* MgZnO2 [I41/amd]: r2SCAN electron band mass 0.31 m₀
* hexagonal barium dihydride [P6_3/mmc, hexagonal]: HSE06+D3 E_form -0.52 eV per atom; vs lab value: BaH2 (Pnma): formation enthalpy = -190.1 kJ/mol (298.15 K, direct hydrogenation calorimetry of Ba)
* MgPtCd2 [Fm-3m, cubic]: r2SCAN density ρ 10.23 g/cm3, E_hull (compound itself excluded from the hull) 108 meV/atom, E_coh per atom 2.73 eV per atom, total DOS at the Fermi energy 0.28 per eV per atom
* RbKPtTe2 [Imm2, orthorhombic], temperature: 300, bands: hse06, carriers: holes, doping: 19: strained cells' stresses (r2SCAN+rVV10) longitudinal (P-wave) modulus fed into AMSET 43 GPa
* Rb3TlCl4 [R-3m]: r2SCAN+rVV10 mean atomic volume 34.3 Å³ per atom
* CaSi2H4I2 [Fmm2]: G0W0 with spin-orbit coupling calculated energy gap 4.40 eV
* scandium orthophosphate [I4_1/amd, tetragonal], temperature: 300, grain: 20: Boltzmann equation in PET-MAD, on a structure that the potential relaxed and DFT didn't proportion of lattice thermal conductivity due to interband phonon tunnelling at 300 K (Boltzmann transport, machine-learned interatomic potential) 4 %, four-phonon scattering fraction for heat-carrying phonons at 300 K (BTE, MLIP) 8 %, Λ at κ_cum/κL = 0.5 (MLP-based phonon BTE, 300 K) 25.5 nm, κl,avg (grain size 20 nm, 300 K, MLIP-BTE) 6.81 W/m-K
* RbSmTe2 [R-3m, rhombohedral]: the free ion's multiplets 300 K effective moment of the f-block ion in the free-ion limit 1.6 Bohr magnetons
* NbSe2Cl2 [C2/m, monoclinic]: r2SCAN+D4 electron band mass 0.74 m₀
* CsTlF2 [P4mm]: HSE06 calculated energy gap 4.16 eV
* tetragonal scheelite bismuth orthovanadate: evGW0 calculated energy gap 3.83 eV
* Tl4Ta2S11 [P-1]: r2SCAN+rVV10 lowest optical phonon frequency ω_opt(Γ) 23 cm^-1, wavenumber of the highest vibrational mode at the Brillouin zone center with TO–LO splitting 508 cm^-1
* CsScCl3 [P6_3/mmc, hexagonal]: r2SCAN+rVV10 E_form -2.37 eV per atom
* Cr4ZnB4 [Immm]: r2SCAN maximum atomic magnetic moment μ_max 1.84 Bohr magnetons, Js 0.00 T, spin polarization ratio at the Fermi energy (absolute value) 0.0 %, min(E_non-FM) − EFM -124 meV per magnetic atom
* calcium bromide chloride [Pmn2_1, orthorhombic]: r2SCAN calculated direct band gap 5.27 eV
* YBrF2 [R-3m, rhombohedral]: r2SCAN+rVV10 mean atomic volume 17.4 Å³ per atom